DFT results

1. Cu$_{3}$AsSe$_{2}$S$_{2}$ in C2: B3LYP calculated band-gap energy 0.8 eV
2. CuAlSnSe$_{4}$ in I$\bar{4}$: DFT-HSE06 calculated band-gap energy 1.6 eV; vs measured: CuAlSnSe4 (tetragonal): band gap = 1.9 eV
3. BeSnSb$_{2}$ in I$\bar{4}$2d: DFT-HSE06 calculated band-gap energy 0.6 eV
4. Cs$_{3}$Nd(PO$_{4}$)$_{2}$ in P2$_{1}$/m: HSEsol (remark: 4f levels left out) calculated band-gap energy 6.6 eV
5. olivine-type Mg$_{2}$SnSe$_{4}$: DFT-r2SCAN calculated band-gap energy 1.9 eV
6. Tb2PtCu in P21/m: DFT-r2SCAN (remark: 4f levels left out) calculated band-gap energy 0.0 eV
7. ferroelectric strontium bismuth niobium oxide: DFT-HSE06 calculated band-gap energy 3.8 eV; vs measured: band gap = 3.43 eV (orthorhombic)
8. ordered Cd$_{0.5}$Zn$_{0.5}$GeAs$_{2}$ in I$\bar{4}$: r2SCAN+rVV10 calculated band-gap energy 0.4 eV
9. Ba$_{2}$Ge$_{2}$Te$_{5}$ in Pna2$_{1}$: DFT-HSE06 calculated band-gap energy 1.4 eV
10. BiZrRuO$_{6}$ in P312: DFT-r2SCAN calculated band-gap energy 0.8 eV
11. ErCuO$_{2}$ in R$\bar{3}$m: r2SCANh (remark: 4f levels left out) calculated band-gap energy 3.7 eV
12. Ti$_{3}$Sn$_{7}$O$_{20}$ in Amm2: DFT-HSE06 calculated band-gap energy 3.3 eV
13. MgZn2Te3 in Cc: DFT-HSE06 calculated band-gap energy 2.6 eV
14. LiF in Fm-3m: r2SCAN0 calculated band-gap energy 13.3 eV; vs measured: band gap = 13.6 eV (direct)
15. InNb$_{3}$O$_{9}$ in P2$_{1}$: DFT-HSE06 calculated band-gap energy 4.3 eV
16. tetragonal calcium titanium oxide in I4/mcm: DFT-HSE06 calculated band-gap energy 3.8 eV; vs measured: CaTiO3 (perovskite, Pnma): band gap = 3.56 eV
17. KLiCdTe2 in I-4m2: DD-r2SCANH with spin-orbit coupling calculated band-gap energy 2.6 eV
18. Sr$_{3}$Sn$_{2}$O$_{7}$ in Cmcm: DD-r2SCANH with spin-orbit coupling calculated band-gap energy 5.4 eV
19. Sc3Rh4Cu in P4/mmm: DFT-r2SCAN calculated band-gap energy 0.0 eV
20. ordered Mg$_{0.4}$Zn$_{0.6}$Se in C2: DFT-HSE06 calculated band-gap energy 2.8 eV
21. neodymium aluminum oxide in R$\bar{3}$c: DFT-HSE06 (remark: 4f levels left out) calculated band-gap energy 5.7 eV
22. CuTaO$_{3}$ in R$\bar{3}$c: DD-r2SCANH with spin-orbit coupling calculated band-gap energy 1.8 eV; vs measured: band gap = 2.23 eV (powder, diffuse reflectance)
23. CaBe$_{2}$N$_{2}$ in I4/mcm: rev-vdW-DF2 calculated band-gap energy 2.5 eV
24. CaNi2(O2)(PO4)2 in C2/m: r2SCAN+U calculated band-gap energy 0.0 eV
25. Hg2Ge2AsP3 in C2: TASK calculated band-gap energy 0.5 eV
26. Sr$_{6}$Nb$_{2}$O$_{11}$ in P1: DFT-HSE06 calculated band-gap energy 5.1 eV
27. Al$_{2}$IrO$_{6}$ in P4$_{2}$/mnm: DFT-r2SCAN calculated band-gap energy 0.0 eV
28. CdTi$_{2}$O$_{5}$ in Cmcm: DFT-HSE06 calculated band-gap energy 4.9 eV
29. defect chalcopyrite cadmium indium telluride: an optimally tuned hybrid with spin-orbit coupling calculated band-gap energy 1.6 eV; vs measured: band gap = 1.26 eV
30. TiIr3Al2 in P4/mmm: DFT-r2SCAN calculated band-gap energy 0.0 eV
31. Ti$_{3}$RhC$_{2}$ in P6$_{3}$/mmc: DFT-r2SCAN calculated band-gap energy 0.0 eV
32. Sr$_{5}$Hg$_{2}$ in C2/c: DFT-r2SCAN calculated band-gap energy 0.0 eV